Within r2SCAN+rVV10, B4C4Li2Mg in No. 12 is found to have a net magnetization of 0.00 μB per atom.

Ge4Hf10SbSi8Te in No. 59 was studied in r²SCAN, where its V/N equals 18.2 Å³ per atom.

AsTe2Zn3 in No. 164 was studied in r2SCAN+rVV10, where its V/N equals 26.2 Å³ per atom.

Within RPBE, the (110) face of AlCoFeSi in No. 216 (slab: large) is found to have a DFT-RPBE H2O adsorption energy of -0.21 eV.

gurimite (barium orthovanadate) was studied in r²SCAN, where its V/N equals 15.9 Å³ per atom. As measured, it has a volume of 15.79 Å³/atom (diffraction).

La3PaO7 in Cmcm was studied in HSE, where its V/N equals 16.3 Å³ per atom.

Bi3In3Se8 in No. 166 was studied in r2SCAN+rVV10, where its net magnetization equals 0.00 μB per atom.

Within r²SCAN, FeGe2Sc in No. 55 is found to have a maximum local moment m_max of 2.39 μ_B, a magnetic polarization J of 0.00 T, an absolute spin polarisation at the Fermi level of 0.00 % and an energy advantage of parallel spin alignment over the best alternative arrangement of -33 meV per magnetic atom.

The (100) surface of Sc3V7C8 in I4/m was studied in r²SCAN, where its surface energy per unit area equals 2.31 J/m^2.

Within r2SCANh, GaTaO4 in I41md is found to have a net magnetization of 0.00 μB per atom.

Within r²SCAN, CuLaSi in No. 194 is found to have a V/N of 21.5 Å³ per atom. In experiments on it, the volume is 21.41 Å³/atom (diffraction).

Within r²SCAN, interstitial H in LiCd2AlTe4 in I-4 is found to have a binding energy E_b of one inserted H atom of -1.87 eV, a ΔV_rel(H_i) of 17.6 Å^3 and a difference in total cell magnetic moment (with minus without one interstitial H atom) of 1 μ_B.

AsNbO5 in No. 33 was studied in r²SCAN, where its modulus of rigidity equals 40 GPa and its Young's modulus of elasticity equals 97 GPa.

The (110) face of TiO2 (titanium dioxide) in No. 12 was studied in the study of adsorption in HSE06 (starting from r2SCAN's structures), where its ΔE_ads(H2O) at the HSE06 level equals -0.71 eV, its ΔE_ads(NH3) at the HSE06 level equals -1.01 eV and its H2O adsorption energy minus NH3 adsorption energy with the HSE06 hybrid functional equals 0.30 eV.

Ba2Na6SrTe6 in No. 164 was studied in r2SCAN+rVV10, where its bulk modulus K equals 27 GPa.

Within r2SCAN+rVV10, B3Bi2Br3 in No. 1 is found to have a bulk modulus K of 13 GPa.

ZrO in C2/m was studied in r²SCAN, where its Wulff-averaged surface energy equals 1.39 J/m^2, its fraction of the Wulff shape covered by the predominant {hkl} family equals 21 %, its ECS flatness equals 1.03, its degree of elongation of the equilibrium particle shape equals 1.02, its sphericity of the Wulff shape equals 0.90 and its energy of formation for a particle 5 nanometres in size equals -2.540 eV atom⁻¹.

Ag2BaGeS4 in No. 23 (elements: metals) was studied in r2SCAN+rVV10, where its formation energy of the most stable exchange antisite pair equals 1.38 eV.

Within r²SCAN, Ca4YNi8Si2 in I41/a is found to have a modulus of rigidity of 47 GPa and a Young's modulus of elasticity of 124 GPa.

AlCrMoO6 in No. 102 was studied in r2SCAN+U, where its enthalpy of formation equals -2.43 eV atom⁻¹.

Within r2SCANh, BiNb7O40Ta8 in No. 8 is found to have a calculated band gap of 3.46 eV.

Within r²SCAN, the (01-11) face of NPd2Zr2 in No. 164 is found to have a surface energy per unit area of 1.25 J/m^2.

Within HSE, V2O5·3H2O in P1 is found to have a calculated lowest direct bandgap of 2.97 eV.

H2MgMoN4W in No. 156 was studied in HSE, where its calculated lowest direct bandgap equals 2.28 eV and its calculated band-gap energy (incl. SOC) equals 1.41 eV.